According to EAM (force field), CoFe₂ in P-3m1, no. 164 (under biaxial strain of +1.5% in the (0001) plane) has a strain energy Es of 6.134 meV atom⁻¹ and a mean biaxial stress (tension positive) of 5.559 GPa.
At the PBEsol+SOC level, FeMnBaP₂ in I-4m2, no. 119 (remark: doubtful) shows a net spin moment of 0.20 μB/atom.
At the DFT (PBEsol) level, InYN₂ in Pmn2₁, no. 31 shows a Debye temperature from elastic constants of 322.8 K.
According to r²SCAN+D3(BJ)-ATM, TaGe in P-6m2 has an atomic volume of 16.6 Å3/atom.
According to optB88-vdW, V6CN5 in Amm2 (remark: doubtful: it includes the strain energy of another functional's geometry) has an E_f of -1.05 eV/atom.
At the r²SCAN+D3(BJ)-ATM+SOC level, LuNa₃BrCl₅ in P1, no. 1 shows an atomic volume of 26.1 Å3/atom.
According to DFT (PBEsol), Cs2AgBiBr6 in Fm-3m has a hole eff. mass (directional harmonic avg.) of 0.347 m_e, an arithmetic mean of the Voigt and Reuss shear moduli of 9.59 GPa, a Young's modulus (Voigt–Reuss–Hill average) of 25.72 GPa, a second-order elastic constant C11 of 46.04 GPa and a second-order elastic constant C12 of 17.28 GPa. Experiment gives Cs2AgBiBr6 (Fm-3m) a Young's modulus of 22.6 GPa, a C11 of 40.2 GPa (single crystal, 293 K, Brillouin light scattering) and a C12 of 17.63 GPa (single crystal, inelastic X-ray scattering).
According to DFT (PBEsol), NaBaAgSnTe3S in P1 has an atomic volume of 31.2 Å3/atom.